DFT results

PET-OMat-S+D3(BJ) (machine-learned potential) run on BaCO3 (space group Pnma) finished: average volume per atom = 15.6 Å3/atom; vs experiment: volume = 15.23 Å³/atom (diffraction)
PBE+D3(BJ) run on Ge2SiN4 (space group R3m, #160), C_N defect (site 4 of 4), 12.5% C finished: theoretical electronic gap between occupied and empty levels = 0.000 eV
revPBE+SOC run on Al3Sn intermetallic (space group I4/mmm, #139), (100) face, 8.5 Å film (remark: doubtful: it includes the strain energy of another functional's geometry) finished: surface energy per unit area = 0.44 J/m^2
HSE06 run on Sc2Zn2InGaO8 (space group Cm) (remark: doubtful: it includes the strain energy of another functional's geometry) finished: formation energy referenced to the R3m phases of ScZnInO4 and ScZnGaO4 = -4.199 meV/atom
PBE run on TaNbO5 (tantalum niobium oxide) (space group P21/m, #11), (010) face, 3.8 Å film finished: VBM depth below vacuum = 6.73 eV
PBE+D3 run on (11-20) ordered Hg0.5Zn0.5Te surface (space group R3m, #160), 4.4 Å film finished: theoretical VBM–CBM gap = 1.67 eV
SevenNet-0 (machine-learned potential) run on ZrCuSiAs (space group P4/nmm, #129), neutral Si_Cu defect, 32-atom cell, from the pure elements finished: ΔEf = 1.10 eV
PBE+D3(BJ) run on ordered PtS0.25Se0.75Te (space group P3m1, #156), neutral Se_Pt defect (site 1 of 4), 36-atom cell finished: N(E) within ~0.4 eV of EF = 0.359 states/eV per atom
HSEsol run on ordered Si0.5Ge0.5 (space group P3m1, #156) finished: theoretical widest band gap in the vicinity of the Fermi level = 1.030 eV, theoretical electronic gap between occupied and empty levels = 1.030 eV; vs experiment: Si0.5Ge0.5 (alloy, amorphous): optical gap = 1.43 eV (film, hydrogenated a-Si,Ge:H, about 50 at.% Ge, magnetron sputtered, Tauc plot)
rigid-ion Morse (force field) run on (010) ordered Mg0.5Zn0.5O surface (space group Cm, #8), 8.3 Å film finished: surface energy per unit area = 1.27 J/m^2
LDA run on BaHgPb intermetallic (space group C2/m, #12) finished: N(E) within ~0.4 eV of EF = 0.338 states/eV per atom
PBEsol run on Ca2CuO3 (calcium copper oxide) (space group Immm, #71) finished: formation enthalpy = -2.28 eV atom⁻¹
PW91 run on (100) LaSi2TaO8 surface (space group I-4m2, #119), 3.4 Å film (remark: doubtful: it includes the strain energy of another functional's geometry) finished: surface energy per unit area = 0.87 J/m^2
PBE run on NaAgO (space group F-43m) finished: formation enthalpy = -0.50 eV atom⁻¹
PBEsol run on TiMnGa2 intermetallic (space group Pmmm, #47), (110) face, 8.8 Å film finished: mean nearest-neighbour (NN) spacing = 2.613 Å, slab thickness between the outermost nuclei = 6.969 Å, separation of the closest pair of atoms = 2.576 Å
PBEsol run on Fe5Co2PtNi2 (space group P4mm) finished: a-axis lattice constant = 2.629 Å, lattice constant c = 16.56 Å
PBEsol run on MgInAlO4 (magnesium indium aluminum oxide) (space group R3m, #160) finished: conduction-band effective mass = 0.30 m_e
MACE-MPA-0 (machine-learned potential) run on HfTi2Nb3C3N3 (space group Cm) finished: G_Hill = 150.6 GPa, E_Hill = 380.4 GPa, maximum zone-centre phonon frequency ω_max of the modelled cell = 654.7 1/cm
WC run on (110) Fe surface (space group Fm-3m, #225), 4.8 Å film (remark: doubtful) finished: N(E) within ~0.2 eV of EF = 1.923 states/eV per atom
r2SCAN run on ordered InAs0.5P0.5 (space group P-4m2, #115), Se_P defect (site 1 of 2), 1 in 6 (remark: doubtful: it includes the strain energy of another functional's geometry) finished: energy of substitution = 0.29 eV
MACE-MPA-0 (machine-learned potential) run on Pd4Au3Ag2In3 intermetallic (space group Imm2, #44) finished: K0 = 109 GPa
PBE run on ordered Ta0.5Nb0.5SbO5 (space group P1, #1) finished: formation energy referenced to the Cc phases of NbSbO5 and TaSbO5 = 0.267 meV/atom
revTPSS run on wurtzite AlN (space group P63mc), (10-10) surface, 13.5 Å film finished: VBM depth below vacuum = 5.62 eV; vs experiment: AlN (P63mc): ionisation energy = 9.5 eV (air-exposed epitaxial film, unchanged after sputter and anneal, synchrotron ARUPS)
PBE run on Hf2TaC3 (hafnium tantalum carbide) (space group Immm, #71) finished: average volume per atom = 12.0 Å3/atom
PBE+D3(BJ) run on 2H-TaS2, neutral Va_S defect, 24-atom cell finished: mean outward displacement of first-shell atoms from the defect site = 0.173 Å, maximum change in position of a host atom = 0.415 Å
PBEsol run on Ga3Al4PAs6 (space group Cm, #8) finished: theoretical widest band gap in the vicinity of the Fermi level = 0.921 eV, theoretical electronic gap between occupied and empty levels = 0.921 eV
PBE run on Si3GeCSn (space group Cm) (remark: doubtful) finished: N(E) within ~0.4 eV of EF = 0.170 states/eV per atom
RPBE run on (110) rock-salt LiCl surface, 14.6 Å film (remark: doubtful: it includes the strain energy of another functional's geometry) finished: surface energy per unit area = 0.27 J/m^2
PBEsol run on RuO2 (ruthenium oxide) (space group P42/mnm, #136), (001) face, 7.7 Å film finished: mean nearest-neighbour (NN) spacing = 1.881 Å, slab thickness between the outermost nuclei = 6.015 Å, separation of the closest pair of atoms = 1.827 Å
PBE run on HfSn2STe4Se, 2D slab (remark: doubtful) finished: work function φ = 5.03 eV
PBE+D3(BJ) run on ordered PtSe0.25S1.75 (space group P3m1, #156), 2D slab, 2 layers (remark: doubtful) finished: VBM depth below vacuum = 5.58 eV
PET-OMat-S (machine-learned potential) run on PtTe (platinum telluride) (space group R-3m, #166), neutral Te_Pt defect, 28-atom cell, Pt-rich finished: ΔEf = 1.81 eV